DFT results

CrBr2 in C2/m, sheet, 2 layers; PBE+D3(BJ) (remark: not the ground state); cleavage energy: 0.26 J/m^2
(110) Cu surface, 8.9 Å thick; GGA-PBEsol; electron work function: 4.46 eV; vs experiment: work function = 4.48 eV (single crystal, (110) face, photoelectric yield)
(010) Mn₃Pd₂Au surface in Cmmm, 12.0 Å thick; MACE-MPA-0 (machine-learned potential); surface energy per unit area: 1.38 J/m^2
WIr₃O₈ in Cmmm, phosphorus substitutional on oxygen (site 1 of 3), sublattice concentration 1/16; vdW-DF-cx; substitution energy: 2.26 eV
Hf2TiC3 in Immm, (010) surface, 4.5 Å film; GGA-PBEsol; ⟨dNN⟩: 2.149 angstrom; slab thickness between the outermost nuclei: 2.292 angstrom; minimum interatomic distance: 2.071 angstrom
Sc₈CuAg₃Al₄ in Pm3̄m; DFT-LDA; electronic density of states near the Fermi level (within about 0.4 eV): 0.852 states/eV per atom; Sc₂CuAl–Sc₂AgAl mixing energy (Fm3̄m endmembers as reference): -1.657 meV atom⁻¹
(010) W₂Mo surface in Fmmm, 11.3 Å thick; EAM (force field); surface energy per unit area: 2.43 J/m^2
(010) BiSbSTe₂ surface in C2/m, 6.3 Å thick; GGA-PBE (remark: doubtful: the gap is so narrow that the bands may be crossed or inverted); calculated band gap: 0.12 eV